- VNbO4 in Cmmm, -1% biaxial strain in the (010) plane: PBEsol magnetic moment 0.30 μB per atom
- VCuI2F in P2/m, no. 10: PBEsol magnetic moment 0.59 μB per atom
- Sn2WCrS8, sheet, +4.5% biaxial strain in its plane: optB86b-vdW magnetic moment 0.09 μB per atom
- W3VS5Se3 in P3m1, no. 156, +1% biaxial strain parallel to (0001): PBEsol magnetic moment 0.06 μB per atom
- SnNiPF in P4/mmm, no. 123, P = 8 GPa: LDA (VWN) magnetic moment 0.16 μB per atom
- CuIn2GeO6 in P-6m2, no. 187, +3% biaxial strain parallel to (11-20): LDA magnetic moment 0.10 μB per atom
- Co2Pt2PdNi in C2/m, no. 12: LDA magnetic moment 0.90 μB per atom
- Ni2MnIn in Pm-3m, no. 221: PBEsol magnetic moment 1.03 μB per atom [experimental value: Ni2MnIn (Fm-3m): saturation moment per atom 1.143 μB (low-temperature magnetization)]
- PrBi2O4Br in P4/mmm, no. 123: PBEsol magnetic moment 0.23 μB per atom
- RuBi2FeO6 in R3, no. 146: PBEsol magnetic moment 0.39 μB per atom
- MnS (manganese(II) sulfide) in R-3m, no. 166, +3% biaxial strain parallel to (10-10): PBEsol magnetic moment 0.00 μB per atom
- Hf3V2Se10 in P-3m1, +3% biaxial strain in the (0001) plane, other dimensions held: PBE+D3(BJ) (remark: doubtful) magnetic moment 0.00 μB per atom
- CoMnO3 in R-3, +3% uniaxial strain along [0001]: PBEsol magnetic moment 0.00 μB per atom [experimental value: unstrained CoMnO3 (ilmenite, R-3): saturation moment per atom 0.144 μB (extrapolated to 0 K and infinite field)]
- LaVO3 (lanthanum vanadite) in Pm-3m, no. 221: TPSS (remark: not the ground state; doubtful) magnetic moment 0.40 μB per atom
- Tl5HgVO6 in P-31c, no. 163: PBE+U magnetic moment 0.00 μB per atom
- La2NiSnO6 in P21/c, no. 14, ε_biax = +1.5% in the (001) plane, all other strains zero: r²SCAN magnetic moment 0.20 μB per atom